PBEsol gives Cl₆STl₂ (Fm3̄m) a lowest zone-centre optic mode frequency (negative when imaginary) of 27.97 cm^-1, a relative permittivity ε_r (electronic contribution, averaged over directions) of 5.162, a directionally averaged long-wavelength refractive index of 2.272 and an optical anisotropy Δn (n_e − n_o) of 0.000.

r2SCAN gives Ca₃Cd₄LaSi₄ (C2/m) a volume of 23.9 Å³/atom.

HSE06 gives HfTa2Al4 (I4/mmm) (remark: without LO-TO splitting) a highest phonon wavenumber at q = 0 (without LO–TO splitting) of 442 cm^-1.

Experimentally, RbNbO3 (P-1) has a volume of 17.24 Å³/atom (diffraction). PBEsol predicts that RbNbO3 (R3m) has a volume of 13.4 Å³/atom.

As measured, LiO (P63/mmc) at ambient pressure has an optical gap of 3.0 eV (powder, 295 K, UV/Vis diffuse reflectance). HSE06 predicts that LiO (P42/mnm) (at 12 GPa) has a calculated minimum vertical band gap of 5.770 eV.

r2SCAN gives L21 AlNbRu₂ (+1.6% uniaxial strain along [001]) (remark: without LO-TO splitting) a highest phonon wavenumber at q = 0 (without LO–TO splitting) of 307 cm^-1.

PET-OMAD-S (machine-learned potential) predicts that B11 TiAu (P4/nmm) has an elastic tensor component C44 of 101.5 GPa, a Poisson's ratio (Voigt–Reuss–Hill average) of 0.300, a polycrystalline longitudinal sound velocity of 4.412 km/s, a transverse sound velocity v_t of the polycrystalline aggregate of 2.357 km/s and a Debye temperature Θ_D from the average sound velocity of 308.5 K.

r2SCAN gives Au₆F₈Sr (R3̄) an E_f of -1.24 eV per atom.

r2SCAN gives ordered Cd₀.₅Mg₀.₅S (Pmn2₁) (-2.4% uniaxial strain along [001]) a volume of 23.9 Å³/atom.

PBEsol gives ZnSiAs2 (R3m) (+2% biaxial strain in the (11-20) plane, other dimensions held) a density of states within about 0.2 eV of the Fermi energy of 0.156 states/eV per atom, a Fermi-surface average of v_F of 4.275 10⁵ m/s, an energy relative to the unstrained structure of 8.148 meV atom⁻¹ and an average in-plane normal stress (+ tensile, − compressive) of 2.862 GPa.

PET-OMAD-S (machine-learned potential) gives Si₁₁Sn₃ (R3m) a G_Hill of 36.09 GPa, a Young's modulus E in the Hill approximation of 92.85 GPa, an elastic tensor component C11 of 126.0 GPa, an elastic tensor component C12 of 47.48 GPa, an elastic tensor component C13 of 41.72 GPa and an elastic tensor component C33 of 138.3 GPa.

AM05 predicts that AgLiNaSb (P6₃mc) (+1% biaxial strain in the (0001) plane) has a calculated E_gap of 0.00 eV.

PBEsol+DMFT gives CoGaLa₂O₆ (R3̄) (on the lattice of La2InGaO6) a largest persistent d-electron local moment in the paramagnet of 3.748 Bohr magnetons and an instantaneous d-shell moment (maximum over sites) of 3.778 Bohr magnetons.

HSE06 gives Cu₂MgSc (Fm3̄m) (+1% biaxial strain in the (111) plane) a calculated E_gap of 0.00 eV.

In the lab, O2Zr (baddeleyite, P21/c) at ambient pressure shows a shear modulus of 97 GPa. In the lab, O2Zr (tetragonal (Y-TZP), P42/nmc) at ambient pressure shows a Young's modulus of 200 GPa (ceramic, yttria-stabilised). r2SCAN predicts that tetragonal O₂Zr (at 5 GPa) has a G_Hill of 90.37 GPa, a Young's modulus E in the Hill approximation of 237.7 GPa, an elastic tensor component C11 of 410.5 GPa, an elastic tensor component C12 of 245.2 GPa and an elastic tensor component C13 of 79.83 GPa.

PET-OMat-S+D3(BJ) (machine-learned potential) gives BeMgS₄Zn₂ (P4̄2m) a transverse sound velocity v_t of the polycrystalline aggregate of 3.185 km/s and a Debye temperature Θ_D from the average sound velocity of 400.3 K.